Computed values

Formula  Symmetry  Case  Method  Calculated bandgap [eV]  experiment
Cu  -  -  rSCAN  0.0  band gap 0 eV (a metal, no gap)
ordered GaP0.2As0.8  I-4m2, tetragonal  in the unit cell of In5PAs4  WC  0.0  GaP0.2As0.8 (alloy, F-43m): band gap 1.67 eV (polycrystal, 1e+17 carriers per cm³, 300 K, direct, electroreflectance)
Ca2AuB (calcium gold boride)  R3m, rhombohedral  in the unit cell of Ca2IrB  HISS+SOC  0.0  -
Ba-Ag-Al compound BaAgAl2  R-3m, rhombohedral  -  MS2  0.0  -
SbTe5  P2/m, monoclinic  ε_biax = +1% in the (001) plane  revTPSS  0.0  -
LuScGe2 (lutetium scandium germanide)  Amm2, orthorhombic  -  WC  0.0  -
Au2Se3Si  Cc, monoclinic  -  RS-DDH  1.9  -
FrK2F3 (francium potassium fluoride)  P-3m1, trigonal  uniaxially strained by +2.4% along [0001]  LAK  5.9  -
Cd3MgS2Se2  R3m, rhombohedral  under an applied pressure of 4.5 GPa  LDA  0.8  -
Ba2BiNbO6  R-3  +2% biaxial strain in the (0001) plane  HSE06  3.2  Ba2BiNbO6 (double perovskite, R-3): band gap 2.8 eV (film, 300 K, UV-vis-NIR absorption)
Ca2VO3  Immm  +1.6% uniaxial strain along [010], other dimensions held  HSE06  3.5  -
Pd7Au  Fm-3m  -  mBEEF  0.0  -